Computed values

Pb2Sn2TeSSe2 in Pm
functional: LAK
remark: doubtful: it includes the strain energy of another functional's geometry
formation energy: -0.47 eV/atom

AgRhSe$_{2}$ in R$\bar{3}$m, no. 166
functional: HSE06
calculated band gap: 0.50 eV

Ag$_{3}$VSe$_{4}$ in P$\bar{4}$3m, no. 215
functional: AM05
calculated band gap: 0.58 eV

TeS2 in P41212
functional: HSE06
calculated smallest direct gap: 1.831 eV

magnesium metavanadate in C2/m, no. 12
functional: PBEsol
static dielectric constant: 11.5

Na$_{5}$LiTePo$_{2}$ in Imm2, no. 44
functional: optB88-vdW
energy of mixing from Na6TePo2 and Li6TePo2 in the Immm structure: 17.23 meV/atom

chromium disulfide in Pa$\bar{3}$, no. 205
functional: r2SCAN+rVV10
magnetic moment: 0.68 μB/atom

BaB$_{2}$GeO$_{6}$ in R$\bar{3}$, no. 148, +1.5% uniaxial strain along [0001]
functional: r2SCAN
static dielectric constant: 9.8

copper aluminum dioxide in Pna2$_{1}$, no. 33
functional: PBEsol
remark: doubtful
mean electronic relative permittivity: 4.827
long-wavelength refractive index (mean over directions): 2.197
experiment: CuAlO2 (R-3m): electronic permittivity = 5.1 (single crystal, in the basal plane, fit to refractive-index dispersion from interference fringes)

ZnAlPSe in R3m, no. 160
functional: PBEsol on HSE06 bands + spin-orbit coupling
hole mobility at 300 K (in the basal plane): 104.5 cm²/(V s)
hole mobility at 300 K (along c): 66.19 cm²/(V s)
hole mobility at 300 K (in the strained plane, on average): 104.5 cm²/(V s)
hole mobility at 300 K (normal to the strained plane): 66.19 cm²/(V s)

TaNi4 in I4/m
functional: MACE-MPA-0 (machine-learned potential)
lowest optical phonon at the zone centre (negative if imaginary): 131.6 cm⁻¹

IrIn$_{2}$ in Fm$\bar{3}$m, no. 225
functional: r2SCAN
formation energy: -0.29 eV/atom

TaSi2 in Fddd
functional: r2SCAN
lattice constant a: 4.768 Å
lattice constant b: 8.505 Å
lattice constant c: 8.612 Å
density: 9.020 g/cm³
mean distance to the nearest neighbour: 2.533 Å
mean distance from Ta to its 10 nearest neighbours: 2.719 Å
experiment: TaSi2 (hexagonal, P6222): density = 9.14 g/cm³ (theoretical density)

Fr$_{2}$BaSrF$_{6}$ in Fm$\bar{3}$m, no. 225
functional: PET-MAD-S 1.6 (machine-learned potential)
formation energy: -3.61 eV/atom

BaTiWO$_{6}$ in P312, no. 149
functional: HSE06
remark: without LO-TO splitting
highest zone-center phonon: 826 cm-1

In$_{2}$AlAs$_{2}$Sb in I$\bar{4}$m2, no. 119, at 6 GPa
functional: HSE06
calculated smallest direct gap: 1.248 eV